{"compound": "Y2BC", "space_group": "C2/m", "method": "vdW-DF3-opt2", "calculated bandgap energy [eV]": 0.0}
{"compound": "Cd4SnGe2SiAs8", "space_group": "P2", "method": "r2SCAN+rVV10", "shear modulus G [GPa]": 30, "Young's modulus E [GPa]": 78}
{"compound": "AlSi3C3N", "space_group": "P3m1, #156", "system": "nonmagnetic calculation", "method": "r2SCAN", "V/N [Å^3/atom]": 10}
{"compound": "Bi2OS2", "space_group": "P4/nmm", "system": "carriers: holes", "method": "a thermal average over PBEsol's bands (fitted to HSE06's, with spin-orbit coupling)", "hole transport effective mass m*_σ from HSE06 bands [m_e]": 0.251}
{"compound": "Y3MgO", "space_group": "Pm-3m, #221", "method": "r2SCAN", "ΔH_f [eV per atom]": -1.3}
{"compound": "Dy4Mg2ZrSiO12", "space_group": "P-1, #2", "method": "r2SCAN", "shear modulus G [GPa]": 92, "Young's modulus E [GPa]": 234}
{"compound": "BaMgTe2O7", "space_group": "Ama2, #40", "method": "r2SCAN+rVV10", "shear modulus G [GPa]": 50, "Young's modulus E [GPa]": 126}
{"compound": "fergusonite samarium niobate", "method": "HSE06", "remark": "4f levels left out", "calculated E_g (direct) [eV]": 5.35, "expt.": "band gap = 4.95 eV (monoclinic fergusonite, powder, UV-vis diffuse reflectance)"}
{"compound": "Hf2TiC3", "space_group": "P-3m1, #164", "method": "r2SCAN", "electrical resistivity of a square nanowire 8 nm wide at 300 K (r2SCAN) [μΩ cm]": 45.2}
{"compound": "Gd2Po4O11", "space_group": "C2/c", "method": "r2SCAN", "remark": "with spin-orbit coupling", "energy relative to the most stable decomposition products [meV per atom]": 35}
{"compound": "Hg4Zn", "space_group": "I4/mmm", "method": "vdW-DF-cx", "theoretical density [g/cm^3]": 13.11, "energy relative to the most stable decomposition products [meV per atom]": 74, "density of states at the Fermi level [per eV per atom]": 0.29}
{"compound": "YScSe3", "space_group": "Pnma, #62", "method": "r2SCAN", "calculated bandgap energy [eV]": 1.7}
{"compound": "Ni2Cr2Ti2O9", "space_group": "P-3c1", "system": "(01-12) surface", "method": "r2SCAN+U", "surface energy per unit area [J/m^2]": 1.4}
{"compound": "KSnBi", "space_group": "R3m, #160", "method": "r2SCAN", "B_0 [GPa]": 22}
{"compound": "gallium bismuthide", "space_group": "P4/nmm, #129", "method": "r2SCAN+rVV10", "intermediate-to-maximum principal plasma frequency ratio": 1, "solar absorptance of a flat surface [%]": 25, "T_vis (daylight, 10 nm thick film) [%]": 28, "−Re(ε)/Im(ε) at a wavelength of 633 nm": 1.25, "spectral reflectance at 633 nm [%]": 74, "633 nm reflectivity contrast between light polarizations [points]": 44}
{"compound": "Mo5Si3Te3Se7S6", "space_group": "Pm, #6", "system": "gap: HSE06, wavelength: 589, thickness: 500", "method": "r2SCAN+rVV10 with independent particles and HSE06's gap", "variation of the optical absorption onset with polarisation [eV]": 0.94, "optical absorption coefficient α at 589 nm [per μm]": 9.11, "maximum theoretical power conversion efficiency (PCE) of a solar absorber layer 500 nm thick [%]": 27.3, "ε_∞ (IPA)": 8.78}
{"compound": "Ba3PbTe4", "space_group": "Cmcm, #63", "method": "r2SCAN+rVV10", "net magnetization [Bohr magnetons per atom]": 0.0}
{"compound": "lanthanum manganite", "space_group": "Pnma, #62", "method": "r2SCAN", "V/N [Å^3/atom]": 12, "expt.": "volume = 12.12 Å³/atom (diffraction)"}
{"compound": "lead metatantalate", "space_group": "R-3m, #166", "method": "r2SCAN", "theoretical density [g/cm^3]": 9.06, "energy relative to the most stable decomposition products [meV per atom]": -2, "cohesive energy (E_coh) [eV per atom]": 6.74}
{"compound": "CdGeSe3", "space_group": "C2221, #20", "method": "r2SCAN+rVV10", "shear modulus G [GPa]": 13, "Young's modulus E [GPa]": 34}
{"compound": "bismuth telluroiodide", "space_group": "R-3m, #166", "method": "r2SCAN+rVV10", "shear modulus G [GPa]": 10, "Young's modulus E [GPa]": 26}
{"compound": "bixbyite alumina", "method": "r2SCAN", "calculated bandgap energy [eV]": 6.3, "expt.": "Al2O3 (phase not stated): band gap = 8.8 eV (direct)"}
{"compound": "silver(II) oxide", "space_group": "Pm-3n, #223", "method": "r2SCAN", "shear modulus G [GPa]": 9, "Young's modulus E [GPa]": 27}
{"compound": "NaCuAl2Te4", "space_group": "C2/m", "method": "r2SCAN+rVV10", "V/N [Å^3/atom]": 30}